formula; symmetry; case; lab value; theory; result
L10 PdAg; P4/mmm; -; -; PBEsol; "resistivity times mean free path, ρλ (mean over directions) 9.190 10⁻¹⁶ Ω m²; resistivity times mean free path, ρλ (in the basal plane) 8.303 10⁻¹⁶ Ω m²; resistivity times mean free path, ρλ (along c) 11.69 10⁻¹⁶ Ω m²; Poisson's ratio (Hill average) 0.355; longitudinal speed of sound in a polycrystal 4.433 km/s; transverse speed of sound in a polycrystal 2.101 km/s"
TiNbC₂; P3̄m1; -; -; PBEsol; "resistivity times mean free path, ρλ (mean over directions) 11.71 10⁻¹⁶ Ω m²; resistivity times mean free path, ρλ (in the basal plane) 10.28 10⁻¹⁶ Ω m²; resistivity times mean free path, ρλ (along c) 16.24 10⁻¹⁶ Ω m²; Poisson's ratio (Hill average) 0.249; longitudinal speed of sound in a polycrystal 8.802 km/s; transverse speed of sound in a polycrystal 5.091 km/s"
HfWN; P3m1; -; -; PBEsol; "resistivity times mean free path, ρλ (mean over directions) 13.13 10⁻¹⁶ Ω m²; resistivity times mean free path, ρλ (in the basal plane) 13.50 10⁻¹⁶ Ω m²; resistivity times mean free path, ρλ (along c) 12.46 10⁻¹⁶ Ω m²; Poisson's ratio (Hill average) 0.276; longitudinal speed of sound in a polycrystal 5.359 km/s; transverse speed of sound in a polycrystal 2.979 km/s"
AlVC₂; R3̄m; -; -; PBEsol; "resistivity times mean free path, ρλ (mean over directions) 12.96 10⁻¹⁶ Ω m²; resistivity times mean free path, ρλ (in the basal plane) 11.74 10⁻¹⁶ Ω m²; resistivity times mean free path, ρλ (along c) 16.34 10⁻¹⁶ Ω m²; Poisson's ratio (Hill average) 0.253; longitudinal speed of sound in a polycrystal 9.955 km/s; transverse speed of sound in a polycrystal 5.721 km/s"
Ru₂Pt; P3̄m1; -; -; PBEsol; "resistivity times mean free path, ρλ (mean over directions) 4.709 10⁻¹⁶ Ω m²; resistivity times mean free path, ρλ (in the basal plane) 3.880 10⁻¹⁶ Ω m²; resistivity times mean free path, ρλ (along c) 8.220 10⁻¹⁶ Ω m²; Poisson's ratio (Hill average) 0.267; longitudinal speed of sound in a polycrystal 5.882 km/s; transverse speed of sound in a polycrystal 3.315 km/s"
VMoC; P3m1; -; -; PBEsol; "resistivity times mean free path, ρλ (mean over directions) 9.541 10⁻¹⁶ Ω m²; resistivity times mean free path, ρλ (in the basal plane) 10.48 10⁻¹⁶ Ω m²; resistivity times mean free path, ρλ (along c) 8.093 10⁻¹⁶ Ω m²; Poisson's ratio (Hill average) 0.253; longitudinal speed of sound in a polycrystal 7.793 km/s; transverse speed of sound in a polycrystal 4.480 km/s"
NiCuAl2; P4/mmm; -; -; PBEsol; "resistivity times mean free path, ρλ (mean over directions) 10.89 10⁻¹⁶ Ω m²; resistivity times mean free path, ρλ (in the basal plane) 10.07 10⁻¹⁶ Ω m²; resistivity times mean free path, ρλ (along c) 13.02 10⁻¹⁶ Ω m²; Poisson's ratio (Hill average) 0.304; longitudinal speed of sound in a polycrystal 6.402 km/s; transverse speed of sound in a polycrystal 3.399 km/s"
PdNiSn2; P-3m1; -; -; r²SCAN; "resistivity times mean free path, ρλ (mean over directions) 9.372 10⁻¹⁶ Ω m²; resistivity times mean free path, ρλ (in the basal plane) 7.575 10⁻¹⁶ Ω m²; resistivity times mean free path, ρλ (along c) 17.83 10⁻¹⁶ Ω m²; Poisson's ratio (Hill average) 0.341; longitudinal speed of sound in a polycrystal 4.455 km/s; transverse speed of sound in a polycrystal 2.188 km/s"
Mo₂AsSb; P6̄m2; -; -; PBEsol; "resistivity times mean free path, ρλ (mean over directions) 12.32 10⁻¹⁶ Ω m²; resistivity times mean free path, ρλ (in the basal plane) 13.16 10⁻¹⁶ Ω m²; resistivity times mean free path, ρλ (along c) 10.93 10⁻¹⁶ Ω m²; Poisson's ratio (Hill average) 0.272; longitudinal speed of sound in a polycrystal 5.744 km/s; transverse speed of sound in a polycrystal 3.215 km/s"
TaVW₂; P4/mmm; -; -; PBEsol; "resistivity times mean free path, ρλ (mean over directions) 6.074 10⁻¹⁶ Ω m²; resistivity times mean free path, ρλ (in the basal plane) 6.175 10⁻¹⁶ Ω m²; resistivity times mean free path, ρλ (along c) 5.882 10⁻¹⁶ Ω m²; Poisson's ratio (Hill average) 0.356; longitudinal speed of sound in a polycrystal 4.798 km/s; transverse speed of sound in a polycrystal 2.269 km/s"
TiHfCN; P3m1; -; TiHfCN (alloy, Fm-3m): Poisson's ratio = 0.21 (sound velocity); PBEsol; "resistivity times mean free path, ρλ (mean over directions) 12.32 10⁻¹⁶ Ω m²; resistivity times mean free path, ρλ (in the basal plane) 18.82 10⁻¹⁶ Ω m²; resistivity times mean free path, ρλ (along c) 7.286 10⁻¹⁶ Ω m²; Poisson's ratio (Hill average) 0.254; longitudinal speed of sound in a polycrystal 6.884 km/s; transverse speed of sound in a polycrystal 3.954 km/s"
TiIr₃; I4/mmm; -; -; PBEsol; "resistivity times mean free path, ρλ (mean over directions) 8.729 10⁻¹⁶ Ω m²; resistivity times mean free path, ρλ (in the basal plane) 8.865 10⁻¹⁶ Ω m²; resistivity times mean free path, ρλ (along c) 8.468 10⁻¹⁶ Ω m²; Poisson's ratio (Hill average) 0.254; longitudinal speed of sound in a polycrystal 5.589 km/s; transverse speed of sound in a polycrystal 3.207 km/s"
VNbCB; R3m; -; -; PBEsol; "resistivity times mean free path, ρλ (mean over directions) 10.92 10⁻¹⁶ Ω m²; resistivity times mean free path, ρλ (in the basal plane) 11.11 10⁻¹⁶ Ω m²; resistivity times mean free path, ρλ (along c) 10.55 10⁻¹⁶ Ω m²; Poisson's ratio (Hill average) 0.245; longitudinal speed of sound in a polycrystal 8.693 km/s; transverse speed of sound in a polycrystal 5.051 km/s"
HfMoN₂; P6̄m2; -; -; r²SCAN; "resistivity times mean free path, ρλ (mean over directions) 11.96 10⁻¹⁶ Ω m²; resistivity times mean free path, ρλ (in the basal plane) 10.58 10⁻¹⁶ Ω m²; resistivity times mean free path, ρλ (along c) 16.22 10⁻¹⁶ Ω m²; Poisson's ratio (Hill average) 0.302; longitudinal speed of sound in a polycrystal 6.477 km/s; transverse speed of sound in a polycrystal 3.452 km/s"
TiMo₃; P4/mmm; -; -; r²SCAN; "resistivity times mean free path, ρλ (mean over directions) 6.431 10⁻¹⁶ Ω m²; resistivity times mean free path, ρλ (in the basal plane) 6.542 10⁻¹⁶ Ω m²; resistivity times mean free path, ρλ (along c) 6.220 10⁻¹⁶ Ω m²; Poisson's ratio (Hill average) 0.361; longitudinal speed of sound in a polycrystal 6.008 km/s; transverse speed of sound in a polycrystal 2.799 km/s"
CuTaW2; P4mm; -; -; PBEsol; "resistivity times mean free path, ρλ (mean over directions) 16.99 10⁻¹⁶ Ω m²; resistivity times mean free path, ρλ (in the basal plane) 16.92 10⁻¹⁶ Ω m²; resistivity times mean free path, ρλ (along c) 17.12 10⁻¹⁶ Ω m²; Poisson's ratio (Hill average) 0.316; longitudinal speed of sound in a polycrystal 4.866 km/s; transverse speed of sound in a polycrystal 2.525 km/s"
ZrVSi₂; P4/mmm; -; -; PBEsol; "resistivity times mean free path, ρλ (mean over directions) 13.39 10⁻¹⁶ Ω m²; resistivity times mean free path, ρλ (in the basal plane) 13.93 10⁻¹⁶ Ω m²; resistivity times mean free path, ρλ (along c) 12.41 10⁻¹⁶ Ω m²; Poisson's ratio (Hill average) 0.369"
Mo₂CSi; P6̄m2; -; -; PBEsol; "resistivity times mean free path, ρλ (mean over directions) 14.50 10⁻¹⁶ Ω m²; resistivity times mean free path, ρλ (in the basal plane) 17.59 10⁻¹⁶ Ω m²; resistivity times mean free path, ρλ (along c) 10.74 10⁻¹⁶ Ω m²; Poisson's ratio (Hill average) 0.255; longitudinal speed of sound in a polycrystal 7.897 km/s; transverse speed of sound in a polycrystal 4.527 km/s"
TaVC2; P-6m2; -; -; PBEsol; "resistivity times mean free path, ρλ (mean over directions) 6.676 10⁻¹⁶ Ω m²; resistivity times mean free path, ρλ (in the basal plane) 5.518 10⁻¹⁶ Ω m²; resistivity times mean free path, ρλ (along c) 11.50 10⁻¹⁶ Ω m²; Poisson's ratio (Hill average) 0.316; longitudinal speed of sound in a polycrystal 6.716 km/s; transverse speed of sound in a polycrystal 3.483 km/s"
NiIr₃; P4/mmm; -; -; r²SCAN; "resistivity times mean free path, ρλ (mean over directions) 4.936 10⁻¹⁶ Ω m²; resistivity times mean free path, ρλ (in the basal plane) 4.668 10⁻¹⁶ Ω m²; resistivity times mean free path, ρλ (along c) 5.575 10⁻¹⁶ Ω m²; Poisson's ratio (Hill average) 0.257; longitudinal speed of sound in a polycrystal 5.467 km/s; transverse speed of sound in a polycrystal 3.127 km/s"
PdAuInSb; P3m1; -; -; PBEsol; "resistivity times mean free path, ρλ (mean over directions) 13.27 10⁻¹⁶ Ω m²; resistivity times mean free path, ρλ (in the basal plane) 12.24 10⁻¹⁶ Ω m²; resistivity times mean free path, ρλ (along c) 15.95 10⁻¹⁶ Ω m²; Poisson's ratio (Hill average) 0.374; longitudinal speed of sound in a polycrystal 3.719 km/s; transverse speed of sound in a polycrystal 1.668 km/s"
TiAl3-type TaNi₃; -; -; -; PBEsol; "resistivity times mean free path, ρλ (mean over directions) 13.29 10⁻¹⁶ Ω m²; resistivity times mean free path, ρλ (in the basal plane) 12.27 10⁻¹⁶ Ω m²; resistivity times mean free path, ρλ (along c) 15.91 10⁻¹⁶ Ω m²; Poisson's ratio (Hill average) 0.314; longitudinal speed of sound in a polycrystal 5.568 km/s; transverse speed of sound in a polycrystal 2.902 km/s"
AgLa; Pm3̄m; -; -; PBEsol; resistivity times mean free path, ρλ (mean over directions) 10.07 10⁻¹⁶ Ω m²
AgCuSn₂; P3̄m1; -; -; PBEsol; "resistivity times mean free path, ρλ (mean over directions) 10.18 10⁻¹⁶ Ω m²; resistivity times mean free path, ρλ (in the basal plane) 9.114 10⁻¹⁶ Ω m²; resistivity times mean free path, ρλ (along c) 13.28 10⁻¹⁶ Ω m²; Poisson's ratio (Hill average) 0.336; longitudinal speed of sound in a polycrystal 3.816 km/s; transverse speed of sound in a polycrystal 1.896 km/s"
Nb₂MoRu; P4/mmm; -; -; PBEsol; "resistivity times mean free path, ρλ (mean over directions) 14.80 10⁻¹⁶ Ω m²; resistivity times mean free path, ρλ (in the basal plane) 14.26 10⁻¹⁶ Ω m²; resistivity times mean free path, ρλ (along c) 16.01 10⁻¹⁶ Ω m²; Poisson's ratio (Hill average) 0.324; longitudinal speed of sound in a polycrystal 6.126 km/s; transverse speed of sound in a polycrystal 3.126 km/s"
TiCuAl; I4mm; -; -; PBEsol; "resistivity times mean free path, ρλ (mean over directions) 12.44 10⁻¹⁶ Ω m²; resistivity times mean free path, ρλ (in the basal plane) 13.51 10⁻¹⁶ Ω m²; resistivity times mean free path, ρλ (along c) 10.74 10⁻¹⁶ Ω m²; Poisson's ratio (Hill average) 0.282; longitudinal speed of sound in a polycrystal 6.421 km/s; transverse speed of sound in a polycrystal 3.538 km/s"
TiVCN; P3m1; -; -; PBEsol; "resistivity times mean free path, ρλ (mean over directions) 17.23 10⁻¹⁶ Ω m²; resistivity times mean free path, ρλ (in the basal plane) 23.41 10⁻¹⁶ Ω m²; resistivity times mean free path, ρλ (along c) 11.28 10⁻¹⁶ Ω m²; Poisson's ratio (Hill average) 0.281; longitudinal speed of sound in a polycrystal 9.431 km/s; transverse speed of sound in a polycrystal 5.209 km/s"
ZrHfCN; P4/mmm; -; -; r²SCAN; "resistivity times mean free path, ρλ (mean over directions) 11.50 10⁻¹⁶ Ω m²; resistivity times mean free path, ρλ (in the basal plane) 11.88 10⁻¹⁶ Ω m²; resistivity times mean free path, ρλ (along c) 10.82 10⁻¹⁶ Ω m²; Poisson's ratio (Hill average) 0.196; longitudinal speed of sound in a polycrystal 7.210 km/s; transverse speed of sound in a polycrystal 4.435 km/s"
TiNb₂; P3̄m1; on the lattice of TiW2; -; PBEsol; "resistivity times mean free path, ρλ (mean over directions) 6.611 10⁻¹⁶ Ω m²; resistivity times mean free path, ρλ (in the basal plane) 7.448 10⁻¹⁶ Ω m²; resistivity times mean free path, ρλ (along c) 5.398 10⁻¹⁶ Ω m²; Poisson's ratio (Hill average) 0.403; longitudinal speed of sound in a polycrystal 5.802 km/s; transverse speed of sound in a polycrystal 2.336 km/s"
Zr₂CP; P3̄m1; -; -; PBEsol; "resistivity times mean free path, ρλ (mean over directions) 13.37 10⁻¹⁶ Ω m²; resistivity times mean free path, ρλ (in the basal plane) 12.45 10⁻¹⁶ Ω m²; resistivity times mean free path, ρλ (along c) 15.70 10⁻¹⁶ Ω m²; Poisson's ratio (Hill average) 0.326; longitudinal speed of sound in a polycrystal 6.621 km/s; transverse speed of sound in a polycrystal 3.362 km/s"
WSiC2; R3m; -; -; PBEsol; "resistivity times mean free path, ρλ (mean over directions) 15.50 10⁻¹⁶ Ω m²; resistivity times mean free path, ρλ (in the basal plane) 13.22 10⁻¹⁶ Ω m²; resistivity times mean free path, ρλ (along c) 23.68 10⁻¹⁶ Ω m²; Poisson's ratio (Hill average) 0.289; longitudinal speed of sound in a polycrystal 6.742 km/s; transverse speed of sound in a polycrystal 3.673 km/s"
LiGa; Fd3̄m; -; -; PBEsol; resistivity times mean free path, ρλ (mean over directions) 40.51 10⁻¹⁶ Ω m²